Simulation summary

orthorhombic Ni2Ti (space group Cmcm), -1% uniaxial strain along [010] by WC => calculated band gap 0.0 eV
orthorhombic CuPtS2 (space group Pmna) by r2SCAN => lattice constant a 6.089 Å, lattice constant b 4.826 Å, lattice constant c 4.974 Å, density 7.333 g/cm³, mean distance to the nearest neighbour 2.300 Å
tetragonal Ni2YZr2 (space group I4/mmm), on the lattice of YTa2Ni2 by MACE-MPA-0 (machine-learned potential) (remark: without LO-TO splitting) => highest zone-center phonon frequency 310 cm⁻¹
monoclinic ordered Sn0.25Si0.75 (space group Cm), -1.5% biaxial strain in the (001) plane by r²SCAN-L => energy relative to the unstrained cell 4.892 meV/atom, mean in-plane stress, positive in tension -2.456 GPa
zinc-blende beryllium selenide by r2SCAN => mean lattice thermal conductivity at 300 K 102.9 W/(m K), mean lattice thermal conductivity at 300 K with a single isotope of each element 246.4 W/(m K)
tetragonal titanium orthosilicate (space group I-4) by mBEEF => formation energy -3.2 eV per atom
cubic AuMg2Ni (space group Fm-3m), on the lattice of Mg2NiCu by r2SCAN => density of states within about 0.2 eV of the Fermi level 0.385 states/eV per atom, mean Fermi velocity 8.759 10⁵ m/s, largest spin moment on one atom 0.000 μB
rhombohedral Al3AsIn2Sb4 (space group R3m) by HSE06 => mean electron effective mass 0.10 electron masses
orthorhombic CdHg4STe4 (space group Imm2) by optB86b-vdW (remark: doubtful: it includes the strain energy of another functional's geometry) => formation energy -0.2 eV per atom
Sc2O (space group P63mc) by MACE-MPA-0 (machine-learned potential) => lowest optical phonon at the zone centre (negative if imaginary) 68.03 cm⁻¹
rhombohedral ordered GeS0.25Se0.75 (space group R-3m) by r2SCAN => volume 22 Å³ per atom
rhombohedral CaCsN3O6 (space group R3) by PBEsol => volume 15 Å³ per atom
NaAg2AlF6 (space group Fm-3m) by r2SCAN => volume 12 Å³ per atom
cubic AuLi2Zn (space group F-43m) by PET-OMat-S (machine-learned potential) => shear modulus (Hill average) 16.58 GPa, Young's modulus (Hill average) 45.30 GPa, elastic constant C11 95.58 GPa, elastic constant C12 19.75 GPa, elastic constant C13 53.60 GPa, elastic constant C33 61.97 GPa
SnPt2S4Se2 (space group P3m1) by rVV10 => volume 21 Å³ per atom
orthorhombic ordered W0.25Mo0.75Te2 (space group Imm2), +3% biaxial strain in the (010) plane, other dimensions held by rVV10 (remark: without LO-TO splitting) => highest zone-center phonon frequency 263 cm⁻¹
rhombohedral GeIr (space group R-3m) by HSE06 (remark: doubtful: it includes the strain energy of another functional's geometry) => formation energy -0.2 eV per atom [experiment: GeIr (Pnma): formation enthalpy -0.3431 eV/atom (direct synthesis calorimetry)]
monoclinic GeO8Sc4 (space group C2/m) by HSE06 => calculated band gap 5.2 eV
cubic CoFe2Pb (space group F-43m) by r2SCAN => formation energy 0.4 eV per atom
VMoP2 (space group Imm2) by PET-MAD-S 1.6 (machine-learned potential) (remark: without LO-TO splitting) => highest zone-center phonon frequency 411 cm⁻¹
tetragonal Al2GeSe (space group I-42d) by r²SCAN+rVV10 => formation energy -0.4 eV per atom
stannite Cu2CdSiTe4 (space group I-42m), +2% biaxial strain in the (110) plane by PBEsol => volume 28 Å³ per atom
rhombohedral InSTeY (space group R3m) by r2SCAN => calculated band gap 1.2 eV
tetragonal CsCu4S3 (space group P4/mmm) by OFR2 (remark: doubtful: the average over energy may be far from the value at the Fermi level itself, and can even change the other way) => density of states within about 0.2 eV of the Fermi level 0.540 states/eV per atom
hexagonal AuInZr (space group P6_3mc) by PBEsol => bulk modulus 113 GPa
trigonal At3CsRb2 (space group P-3m1) by HSE06 => volume 58 Å³ per atom
Ta2TiW3 (space group Cmmm) by r²SCAN+D3(BJ)-ATM => calculated band gap 0.0 eV
tetragonal AlAu2Cu (space group P4/mmm), on the lattice of Pt2CuAl by HSE06 => density of states within about 0.2 eV of the Fermi level 0.221 states/eV per atom, mean Fermi velocity 13.12 10⁵ m/s
monoclinic FO3SeY (space group P2_1/m) by mBEEF (remark: doubtful: it includes the strain energy of another functional's geometry) => formation energy -2.7 eV per atom
orthorhombic LaN6W2Y (space group Amm2) by PBEsol => formation energy -1.0 eV per atom
WNb2Al (space group P4/mmm) by r2SCAN => calculated band gap 0.0 eV
trigonal Mo4Nb2W3 (space group P-3m1), +1% biaxial strain in the (0001) plane by r2SCAN => calculated band gap 0.0 eV